DFT results

Calculations on ordered Ba₀.₅Sr₀.₅SbAs in #6 with MACE-MPA-0 (machine-learned potential) yield a minimum optical phonon frequency ω_min at the Γ point (imaginary modes negative) of 45.66 1/cm.

Calculations on Al₂BAs₃ in #156 (uniaxial strain ε = +0.5% along [0001]) with LDA yield an E_strained − E_unstrained of 0.243 meV/atom and a uniaxial tensile stress (negative in compression) of 0.902 GPa.

With HISS, we obtain for B6Si in R-3m (remark: doubtful) a calculated lowest direct bandgap of 0.429 eV. In the lab, B6Si (Pnnm) shows a band gap of 0.5 eV (approximate).

With GLLB-SC, we obtain for tetragonal yttrium oxyfluoride in #129 (shear strain of +3% between the [110] and [001] directions) a calculated lowest direct bandgap of 8.909 eV. Experiment gives unstrained YOF (R-3m) a band gap of 7.2 eV (powder).

Calculations on Cu₂PbTe₃ in #44 with GGA-PBEsol yield a θD^el of 152.0 K.

Calculations on germanium ditelluride in #43 (biaxially strained by -3% in the (001) plane) with r²SCAN yield a mean atomic volume of 37.3 Å3/atom.

With r²SCAN+D3(BJ), we obtain for ZrPtSSe₃ in #6 an E_form of -0.97 eV atom⁻¹.

Calculations on Ga3AlP2As2 in Pmm2 (at 1.5 GPa) with LDA yield a calculated energy band gap of 1.15 eV.

With r²SCAN0, we obtain for wurtzite zinc telluride in #186 (uniaxial strain ε = -1.5% along [11-20]) a calculated lowest direct bandgap of 3.183 eV. As measured, ZnTe (P63mc) has a band gap of 2.3 eV (nanostructure, micro-photoluminescence of single nanowires at room temperature).

With HSE06, we obtain for ordered Cd₀.₂₅Hg₀.₇₅SbAs in #160 (remark: doubtful: it includes the strain energy of another functional's geometry) an E_form of 0.11 eV atom⁻¹.

With GFN1-xTB (tight binding), we obtain for AgBrCl in #11 (uniaxial strain ε = +2% along [010]) (remark: doubtful: it relaxed to a cell whose proportions differ from the given one's by over 8%) a calculated energy band gap of 0.00 eV.

With LDA, we obtain for IBr in P21/c a mean atomic volume of 32.7 Å3/atom.

Calculations on SrNbNiAs₂ in #119 with LDA (remark: doubtful: it includes the strain energy of another functional's geometry) yield an E_form of -0.69 eV atom⁻¹.

With WC, we obtain for α-diplatinum silicide a calculated energy band gap of 0.00 eV.

Calculations on Hf₂B in #160 with r²SCAN yield a density of states within about 0.2 eV of the Fermi energy of 0.531 states/eV per atom.

With r²SCAN, we obtain for Pb2CdS3 in Immm a minimum optical phonon frequency ω_min at the Γ point (imaginary modes negative) of -39.97 1/cm, a ⟨ε∞⟩ of 11.53 and a zero-frequency electronic refractive index (directional average) of 3.395.

With GGA-PBEsol, we obtain for Mg₆ZnSe₃Te₄ in #160 a minimum optical phonon frequency ω_min at the Γ point (imaginary modes negative) of 19.36 1/cm.

Calculations on TiPd₃Au₂ in #65 with r²SCAN yield a density of states within about 0.2 eV of the Fermi energy of 0.446 states/eV per atom.

Calculations on cubic cadmium selenide in #216 (uniaxial strain ε = -3% along [110]) with HSE06 yield a mean atomic volume of 28.7 Å3/atom. Experimentally, unstrained CdSe (P63mc) has a volume of 28.05 Å³/atom (diffraction).

Calculations on Ta₄Ga₂CN in #164 (keeping the Ta₄Al₂CN lattice) with GGA-PBEsol yield a density of states within about 0.2 eV of the Fermi energy of 0.322 states/eV per atom.

Calculations on YPt2Ag in I4/mmm with r²SCAN+SOC yield a calculated energy band gap of 0.00 eV.

Calculations on YFeO3 in R-3c (on the lattice of LaFeO3) with r²SCAN yield a largest single-site spin moment (m_max) of 4.108 μ_B.

With r²SCAN+D3(BJ)-ATM, we obtain for lanthanum orthoantimonate in #88 a static dielectric constant ε0 of 18.5.

Calculations on vanadium disulfide in #166 with rVV10 yield a net magnetization of 0.18 μB/atom.

Calculations on VNb2Mo5 in I4/mmm with HSE06 yield a mean atomic volume of 15.6 Å3/atom.

Calculations on InGa₅NPAs₄ in #25 with GGA-PBEsol yield a mean atomic volume of 20.8 Å3/atom.

Calculations on CrGe₂ in #139 with LAK yield a mean atomic volume of 13.9 Å3/atom.

With AM05, we obtain for Ba₂CaSeO₆ in #225 a mean atomic volume of 13.9 Å3/atom.

With GGA-PBEsol, we obtain for ordered Sc₀.₂₅Al₀.₇₅N in #38 (under 8 GPa pressure) a mean atomic volume of 11.0 Å3/atom.

With r²SCAN+D3(BJ), we obtain for PdNiTe₄ in #10 a mean atomic volume of 23.4 Å3/atom.

With MS1, we obtain for ordered ZnSe₀.₄Te₀.₆ in #160 a mean atomic volume of 26.2 Å3/atom.

Calculations on ordered YSc₀.₅In₀.₅N₂ in #47 with vdW-DF3-opt2 (remark: without LO-TO splitting) yield a highest phonon wavenumber at q = 0 (without LO–TO splitting) of 588 1/cm.